Simulation summary

formula; space group; system; theory; remark; result; lab value
L12 Al3Sc; #221; -; RPBE; -; unit-cell parameter a 4.138 Å; a = 4.103 Å (L12 ordered cubic, 300 K)
amorphous SiO2 network; -; reaction Si-O + CH3OH → Si-OCH3 + H-O of one molecule with one Si-O bond, in the activated complex for reaction at Si in 4-fold O coordination, cleaving a typical 1.61 Å bond to O that links 2 Si at an angle of 158°; r²SCAN+rVV10; a learned potential made the glass; "q_Bader(attacked Si) 3.24 e; net Bader charge on the departing O -1.50 e; partial charge (Bader) on the molecule's O -1.36 e; net atomic charge of the transferred H from Bader analysis 0.68 e"; -
amorphous MgSiO3 network; -; reaction Si-O + NH3 → Si-NH2 + H-O of one molecule with one Si-O bond, one typical site, d(Si–O) = 1.62 Å, ∠Si–O–X = 80°, 128° and 139° to this bond, attacked Si coordination 4 O, leaving O coordination 1 Si + 3 Mg; r²SCAN+rVV10; a learned potential made the glass; "theoretical zone-centre energy gap of the cell prior to the molecule's arrival 4.20 eV; theoretical zone-centre energy gap of the cell before the neighbouring molecule reacts 3.95 eV; theoretical zone-centre energy gap of the cell at the product geometry 4.20 eV"; -
clean (0001) surface of ruthenium; -; "surface Ru atom (bonded to 9 Ru, and to Si of the adsorbate; level with the adsorbate-free surface's top heavy atom) beside reacted SiMe3(OEt) (split into C4H11OSi (on Ru) and CH3 (on Ru)), 0.99 nm⁻² coverage"; r²SCAN+rVV10; other products may be lower; "smallest bonded Ru–Ru distance 2.56 Å; largest bonded Ru–Ru distance 2.73 Å; Ru(surface)-Si(adsorbate) bond distance 2.40 Å"; -
gaseous Ga(CH2SiMe3)Cl2; -; name: dichloro(trimethylsilylmethyl)gallium; binary-encounter-Bethe (BEB) theory on Hartree-Fock orbitals with an ωB97M-V threshold; not checked against measurements; "total electron-impact ionization cross section at 100 eV 21.9 Å²; total electron-impact ionization cross section at 200 eV 17.2 Å²; total electron-impact ionization cross section at 500 eV 10.2 Å²; total electron-impact ionization cross section at 1000 eV 6.20 Å²"; -
Ti(C2H4)I3 adsorbed on an aluminum-terminated γ-TiAl(110) slab; -; -; rev-vdW-DF2; "this method missed its lab check; some starts fell apart, so it may be short-lived"; E_form using solid Ti and CH4, HI and H2 gases as references -3.75 eV; -
electron-attachment-induced fragmentation of vapor-phase WF2(OH) into WF(OH)⁻ and neutral F; -; -; r²SCAN-D4//ωB97X-D3(BJ); "not checked against measurements; a ground state's spin is unsure"; minimum energy thermochemically required for the reaction at 0 K 4.97 eV; -
fluorinated (110) surface of rutile SnO2 bearing 4.7 terminal and 4.7 bridging F atoms per nm², following uptake of 6.2 HF molecules per nm²; -; removal of one surface atom as SnF4(g), surface unit cell of 1.29 nm²; RPBE//r²SCAN+rVV10; "not checked against measurements; a rebuilt layer, which a real surface needn't reach; an upper bound; sensitive to the slab's thickness"; removal energy of the most easily removed site found, with surface species providing any ligands 0.45 eV; -
amorphous InGaZnO4 generated with a cooling rate of 3 K/ps; -; "Ga atom (bonded to 4 O; 3.71 Å from the defect) at an O vacancy holding one H (charge -1; as H on metal; the missing O was bonded to 2 In and 1 Zn; nearest metals In at 1.8 Å, In at 1.8 Å, Zn at 2.0 Å, Ga at 3.0 Å and Ga at 3.4 Å)"; r2SCAN meta-GGA; "such values missed their lab check; a learned potential made the glass; metals trap two of the electrons, and in HSE06 such forms are almost never as stable as charge +1"; "⁷¹Ga quadrupolar coupling constant C_Q 16.6 MHz; quadrupolar asymmetry 0.85"; -
bare Cu(111); -; "reaction [C4H9S]* + HfI4 → I* + [C4H9S]HfI3 at a full inhibitor layer of butanethiol (bound by BuSH → C4H9S* + ½ H2; 6.1 per nm²), 1.48 nm² cell"; rev-vdW-DF2//r²SCAN+rVV10; "not checked against measurements; a higher saddle may lie on the way; a surface atom is drawn up, over an unknown barrier; an inhibitor lifts off the surface, over an unknown barrier; includes a rearrangement of the surface; the top may be a constrained point on the way into the layer"; energy of the transition state with respect to the separated reactants 1.80 eV; -
the aqueous equilibrium [Sb(OH)4]⁻ + C3H4O4 ⇌ [Sb(C3H2O4)(OH)2(H2O)]⁻ + H2O; -; ligand, in any protonation state: malonate; LC-ωPBE-D3(BJ)/SMD//B3LYP-D4 with no outer waters; not checked against measurements, and ωB97M-V/SMD's mean absolute error on binding constants is 8.1 log units; decadic logarithm of K_eq at 25 °C 10.7; -
amorphous In-Ga-Zn oxide (In:Ga:Zn = 1:2:1); -; "Ga atom (bonded to 5 O; 3.43 Å from the defect) at interstitial H (charge -1; as H on metal; nearest metals Ga at 1.6 Å, Zn at 2.1 Å, Ga at 2.7 Å, Ga at 3.1 Å and Ga at 3.2 Å)"; HSE06 on r²SCAN geometries; "such values missed their lab check; a learned potential made the glass; usually not the lowest form at this charge; includes a lasting rearrangement of the glass"; ⁷¹Ga quadrupolar coupling constant C_Q -21.0 MHz; -
Cr atom at an interstitial site inside a suspended 2H-MoSe2 monolayer; -; -; dielectric-dependent range-separated hybrid r²SCAN; -; "q at E_F = E_VBM + E_g/2 0.00 e; most positive stable charge state 2 e; stable charge state, min. -1 e"; -
CH2NH adsorbate on the silicon-terminated (112) face of tetragonal-phase MoSi2; -; -; detailed balance with unit sticking on r²SCAN+rVV10//rev-vdW-DF2; the same calculation in rev-vdW-DF2 missed its lab check on binding energies; "log10 of the desorption rate constant in s⁻¹ at 200 °C -2.7; log10 of the desorption rate constant in s⁻¹ at 300 °C 0.8; log10 of the desorption rate constant in s⁻¹ at 400 °C 3.2"; -
surface reaction SiI3N(CH3)2(a) → N(CH3)2(a) + SiI3(a) on ZrSi2(021) terminated by Si (cell with c < a < b); -; -; RPBE//rev-vdW-DF2; "the path may rise further; only an estimate, as no saddle converged; the top lies below the separated reactants or products"; apparent activation energy relative to the gas-phase reactant 0.31 eV; -
isolated neutral Ne–Ta atom pair; -; lowest electronic state identified; scalar-relativistic r²SCAN; -; "energy spacing of the two most stable electronic configurations identified at an interatomic distance of 1.6 Å 0.08 eV; energy spacing of the two most stable electronic configurations identified at an interatomic distance of 1.8 Å 0.15 eV; energy spacing of the two most stable electronic configurations identified at an interatomic distance of 2 Å 0.12 eV; energy spacing of the two most stable electronic configurations identified at an interatomic distance of 2.2 Å 0.13 eV; energy spacing of the two most stable electronic configurations identified at an interatomic distance of 2.4 Å 0.16 eV; energy spacing of the two most stable electronic configurations identified at an interatomic distance of 2.6 Å 0.17 eV"; -